We ran PBEsol+D4 on 2H-GaCuO₂ (space group P6₃/mmc) (+2% biaxial strain in the (0001) plane) and found that its volume is 11 Å³/atom. When unstrained GaCuO2 (R-3m) is measured, the volume is 11.32 Å³/atom (diffraction).

When PbSnS₂ (space group P4/mmm) is calculated with DFT-PBEsol, the volume is 25 Å³/atom.

We ran DFT-PBE on ZrTiH2 (space group Pmmm) and found that its volume is 12 Å³/atom.

We ran PBEsol+D3 on CuO (space group P4₂/mmc) and found that its volume is 11 Å³/atom. In the lab, CuO (C2/c) shows a volume of 9.85 Å³/atom (diffraction).

We ran DFT-PBE on B2NP (space group Ima2) and found that its volume is 9 Å³/atom.

We ran DFT (LDA) on BiNbTe4 (space group P-6m2) and found that its volume is 28 Å³/atom.

When Pd₂IrCo₂Si₅ (space group P4mm) is calculated with DFT-PBEsol, the volume is 12 Å³/atom.

When Cr₂NaK₃O₈ (space group P3̄m1) (at 1.5 GPa) is calculated with DFT-r2SCAN, the volume is 15 Å³/atom. When Cr2NaK3O8 (P-3m1) at ambient pressure is measured, the volume is 15.97 Å³/atom (diffraction).